Computed values

When LiZn₄N₃ (Imm2) is calculated with HSE06 hybrid DFT, the theoretical E_gap is 0.60 eV.

When NaYbS2 (R-3m) is calculated with r2SCAN meta-GGA, the K0 is 48 GPa.

When Gd₂Mg₃Tl₃ (Cmmm) is calculated with DFT-LDA, the theoretical E_gap is 0.00 eV.

We ran r2SCAN+U on CsTiO2 (I-42d) and found that its cell volume per atom is 19.1 Å^3/atom.

When Rb₂LiYBr₆ elpasolite is calculated with HSE06 hybrid DFT, the theoretical E_gap is 5.31 eV.

We ran r2SCAN meta-GGA on LuB₂C (Pbam) and found that its magnetization M is 0.00 Bohr magnetons per atom.

We ran r2SCAN meta-GGA on SrZrF6 (Cmme) and found that its theoretical E_gap is 7.19 eV.

When K₂La₂Ti₃O₁₀ (I4/mmm) is calculated with r2SCAN+rVV10, the cell volume per atom is 13.0 Å^3/atom.

When CdFe2S4 (Pc) is calculated with r2SCAN meta-GGA, the highest magnetic moment on any atom is 3.41 μB and the μ_0M_s is 0.00 T.

We ran r2SCAN meta-GGA on CaBe2O3 (Aea2) and found that its crystal density is 3.21 g/cm3, its signed distance to the hull of all other phases (positive above) is 82 meV atom⁻¹ and its cohesive energy (E_coh) is 6.01 eV atom⁻¹.

We ran DFT (PBE) on CsCr₂Cl₆ (Fd3̄m) and found that its E(lowest non-FM order) − E(FM) is 22 meV per magnetic atom.

In experiments on GdPt2 (Fd-3m), the formation enthalpy is -299.9 kJ/mol, or -1.036 eV/atom (powder, direct synthesis calorimetry). We ran r2SCAN meta-GGA on GdPt₂ (Imma) and found that its formation enthalpy is -1.05 eV atom⁻¹.

We ran r2SCAN meta-GGA on NiMn₂N₂ (I4/mmm) and found that its magnetization M is 0.00 Bohr magnetons per atom.

When MgBe₂B₂N₄ (P4/m) is calculated with DFT (PBE), the cell volume per atom is 7.1 Å^3/atom.

We ran DFT (PBE) on SmNi2Ge2 (P4/nmm) and found that its modulus of rigidity is 51 GPa and its Young's modulus is 134 GPa.

We ran DFT (PBE) on Zr₂Pt₂InSb (I4̄2d) and found that its theoretical E_gap is 0.94 eV.

When TiTaCu (P4/nmm) is calculated with r2SCAN meta-GGA, the magnetization M is 0.00 Bohr magnetons per atom.

We ran r2SCAN meta-GGA on TiFeP (Pnma) and found that its crystal density is 5.93 g/cm3, its signed distance to the hull of all other phases (positive above) is -80 meV atom⁻¹, its cohesive energy (E_coh) is 5.23 eV atom⁻¹ and its DOS at the Fermi level is 0.58 per eV per atom.

We ran r2SCAN+U fit to orders on Tl2NiCoCl6 (P4/mmm) (transition: Néel) and found that its mean-field Néel temperature T_N from energy mapping is 383 K, its Curie-Weiss temperature from energy mapping is -416 K, its spin-wave bandwidth (total-energy mapping method) is 115 meV and its spin-wave velocity vsw from exchange constants fitted to different magnetic orders is 31.1 km/s.

We ran r2SCAN meta-GGA on FeSiN₂ (Cc) and found that its modulus of rigidity is 105 GPa and its Young's modulus is 270 GPa.

When SrZr2SnS6 (P21/m) is calculated with HSE06 with spin-orbit coupling, the difference between the direct and fundamental band gaps (HSE06+SOC) is 0.00 eV and the HSE06 band gap reduction due to spin-orbit coupling is 0.00 eV.

When Cs₃Mn₂As₂F₁₃ (C2/m) is calculated with r2SCAN+U, the crystal density is 4.49 g/cm3 and the signed distance to the hull of all other phases (positive above) is 28 meV atom⁻¹.

We ran r2SCAN meta-GGA on SrLaNiO₄ (Cmcm) and found that its magnetization M is 0.00 Bohr magnetons per atom.

When La₂MgSb₄ (P4̄m2) is calculated with r2SCAN+rVV10, the signed distance to the hull of all other phases (positive above) is 30 meV atom⁻¹ and the DOS at the Fermi level is 0.22 per eV per atom.

When Y₁₂Co₇ (Im3̄) is calculated with r2SCAN meta-GGA, the cell volume per atom is 23.9 Å^3/atom.

When MnFe₄F₁₅ (C2) is calculated with r2SCAN+U, the largest altermagnetic band splitting is 0.26 eV and the avg. altermagnetic splitting ΔE_avg is 0.100 eV.

When BeHF (C2/m) is calculated with r2SCAN+rVV10, the energy of exfoliation is 9.3 meV Å⁻².

When Cs₂SiAs₂ (Ibam) is calculated with r2SCAN+rVV10, the crystal density is 4.22 g/cm3, the signed distance to the hull of all other phases (positive above) is -95 meV atom⁻¹ and the cohesive energy (E_coh) is 3.12 eV atom⁻¹.

When CaSiF6 (R-3) is calculated with r2SCAN0, the cell volume per atom is 13.4 Å^3/atom.

We ran HSE06 hybrid DFT on Cs₂LiLuF₆ (P3̄m1) and found that its formation enthalpy is -3.40 eV atom⁻¹.

We ran r2SCAN+rVV10 on Cs₃SbBr₆ (R3̄) and found that its cell volume per atom is 43.0 Å^3/atom.

We ran r2SCAN meta-GGA on CsCuPdF6 (C2/c) and found that its highest magnetic moment on any atom is 0.73 μB and its μ_0M_s is 0.00 T.